First-principles data

In experiments on GaPO4 (P3121), the band gap is 7.1 eV. Calculations on GaPO4 (I-4) with DSH yield a calculated smallest direct gap of 10.03 eV.

With r2SCAN, we obtain for MoLi<sub>2</sub>NaF<sub>6</sub> (R-3) (-1.5% uniaxial strain along [0001]) (remark: without LO-TO splitting) a highest zone-center phonon frequency of 536 cm-1.

With PBEsol, we obtain for L12 Mn3Ge (Pm-3m) (+1.2% uniaxial strain along [001]) (remark: without LO-TO splitting) a highest zone-center phonon frequency of 307 cm-1.

With MVS, we obtain for Ca2CrO4 (I4/mmm) a calculated band gap of 0.0 eV.

Calculations on CaMgInZn3 (I4/mmm) with LDA (remark: doubtful: it includes the strain energy of another functional's geometry) yield a formation energy of -0.1 eV/atom.

Calculations on 3R-silver gallium oxide (+2% uniaxial strain along [11-20]) with PET-OMAD-S (machine-learned potential) yield an energy relative to the unstrained cell of 2.693 meV/atom and a uniaxial stress, positive in tension of 3.566 GPa.

Calculations on MgSrBaAs<sub>2</sub> (Cmc2<sub>1</sub>) (at 1.5 GPa) with HSE06 yield a calculated smallest direct gap of 1.677 eV.

Calculations on ordered Sn<sub>0.25</sub>Si<sub>0.75</sub> (P-6m2) with PET-MAD-S 1.6 (machine-learned potential) yield a volume of 24 Å³/atom.

Calculations on B<sub>2</sub>NP (R3m) (+4.5% biaxial strain in the (10-10) plane) with GFN1-xTB (tight binding) yield a calculated band gap of 0.2 eV.

With r2SCAN, we obtain for ZrHf<sub>2</sub>N<sub>2</sub> (R3m) a resistivity times mean free path, ρλ (along c) of 11.98 10⁻¹⁶ Ω m².

Calculations on ordered Hg<sub>0.4</sub>Zn<sub>0.6</sub>S<sub>0.6</sub>Te<sub>0.4</sub> (R3m) with PBEsol (remark: without LO-TO splitting) yield a highest zone-center phonon frequency of 317 cm-1.

Calculations on CoCsS<sub>2</sub> (Immm) (-3.6% uniaxial strain along [001]) with PBEsol yield a density of states within about 0.2 eV of the Fermi level of 0.706 states/eV per atom, a spin polarisation near the Fermi level of -36.45 %, a largest spin moment on one atom of 0.471 μB, an energy relative to the unstrained cell of 2.636 meV/atom and a uniaxial stress, positive in tension of -0.857 GPa.